Simulation summary

DFT (LDA) predicts that CsPbI₃ (#221) (on the lattice of CsPbBr3) has a K0 of 46 GPa. Experimentally, unstrained CsPbI3 (Pnma) has a bulk modulus of 14 GPa (powder, synchrotron XRD in a diamond anvil cell).
DFT-PBEsol gives Sr₃MgO₄ (#123) (on the lattice of Ca3MgO4) a K0 of 213 GPa.